| Crystal | Symmetry | Case | Functional | Remark | Result | experimental value |
|---|---|---|---|---|---|---|
| rhombohedral Li₂RuBr₆ | #148 | - | TM | - | largest on-site spin moment 1.359 μB | - |
| Li3RhO4 | Cmmm | - | hybrid DFT (HSE06) | not the ground state | largest on-site spin moment 0.984 μB | - |
| SrTiF5 | C2/c | at 4.5 GPa | DFT-PBEsol | - | largest on-site spin moment 0.723 μB | - |
| monoclinic FePO | #14 | - | hybrid DFT (HSE06) | - | largest on-site spin moment 1.169 μB | - |
| tetragonal NaMnSb | #129 | uniaxial strain ε = -1.5% along [100] | r2SCAN+rVV10 | - | largest on-site spin moment 4.447 μB | unstrained NaMnSb (PbFCl type, P4/nmm): ordered moment 4.08 μB (for Mn, extrapolated to 0 K) |
| InFeF6 | P-1 | - | hybrid DFT (HSE06) | - | largest on-site spin moment 4.290 μB | - |
| VGaF6 | R-3 | - | HSE12s | - | largest on-site spin moment 1.677 μB | - |
| trigonal NaScMnCl₆ | #149 | - | hybrid DFT (HSE06) | - | largest on-site spin moment 4.623 μB | - |
| rhombohedral BiFeO₃ (BFO) | #167 | - | AM05+U | - | largest on-site spin moment 4.413 μB | BiFeO3 (R3c): ordered moment 3.9 μB (for Fe, give or take 0.2, including the spin that spreads onto neighbouring oxygen, at 5 K, by inelastic neutron scattering, on a single crystal) |
| tetragonal Ba₂VO₄ | #139 | biaxially strained by +1% in the (100) plane | hybrid DFT (HSE06) | - | largest on-site spin moment 0.845 μB; ΔE vs. the undeformed cell 1.733 meV atom⁻¹; average in-plane normal stress (+ tensile, − compressive) 1.807 GPa | - |
| monoclinic Gd₂O₃ (gadolinia) | #12 | at the lattice parameters of In₂O₃ | hybrid DFT (HSE06) | - | largest on-site spin moment 6.881 μB | - |
| rhombohedral BaIrF₆ (barium hexafluoroiridate(IV)) | #166 | - | AM05+SOC | - | largest on-site spin moment 0.215 μB; maximum absolute local orbital moment 0.418 μB | - |
| rhombohedral TaV₂MoO₆ | #146 | under an applied pressure of 5 GPa | hybrid DFT (HSE06) | doubtful | largest on-site spin moment 2.441 μB | - |
| MnCdCl2 | C2/m | - | WC | - | largest on-site spin moment 4.191 μB | - |
| rhombohedral InFeB₂O₆ | #148 | uniaxial strain ε = -1% along [11-20] | r2SCAN+rVV10 | not the ground state | largest on-site spin moment 4.127 μB | - |
| orthorhombic Fr₂Mn₂BrCl₅ | #38 | uniaxial strain ε = +0.8% along [100] | RS-DDH | not the ground state | largest on-site spin moment 4.581 μB | - |
| monoclinic TiVS₃Se | #8 | - | HSE03 | - | largest on-site spin moment 1.392 μB | - |
| Sr2VWO6 | Fm-3m | - | HISS | not the ground state; doubtful: the cell isn't fully relaxed | largest on-site spin moment 2.086 μB | - |
| rhombohedral FePbF₆ | #148 | at the lattice parameters of FeSnF₆ | hybrid DFT (HSE06) | - | largest on-site spin moment 4.291 μB | - |
| cubic MnTiF₆ (manganese(II) hexafluorotitanate) | #225 | uniaxial strain ε = +1% along [111] | hybrid DFT (HSE06) | - | largest on-site spin moment 4.477 μB; ΔE vs. the undeformed cell 0.206 meV atom⁻¹; uniaxial stress (tension positive) 0.431 GPa | - |
| monoclinic HfVSi₂O₇ | #5 | - | DFT (r2SCAN) | - | largest on-site spin moment 2.404 μB | - |
| trigonal CaMn₂P₂ | #164 | uniaxial strain ε = -0.75% along [0001] | hybrid DFT (HSE06) | - | largest on-site spin moment 4.517 μB | unstrained CaMn2P2 (P-3m1): ordered moment 4.2 μB (single crystal, for Mn, 6 K, single-crystal neutron diffraction) |
| monoclinic BaCoSO | #11 | - | HSEsol | - | largest on-site spin moment 2.521 μB | BaCoSO (orthorhombic, BaZnSO type, Cmcm): ordered moment 3.017 μB (single crystal, for Co, 100 K, neutron Laue diffraction refinement) |
| tetragonal Ag₃UO₄ | #139 | - | DFT-PBEsol | - | largest on-site spin moment 0.580 μB | - |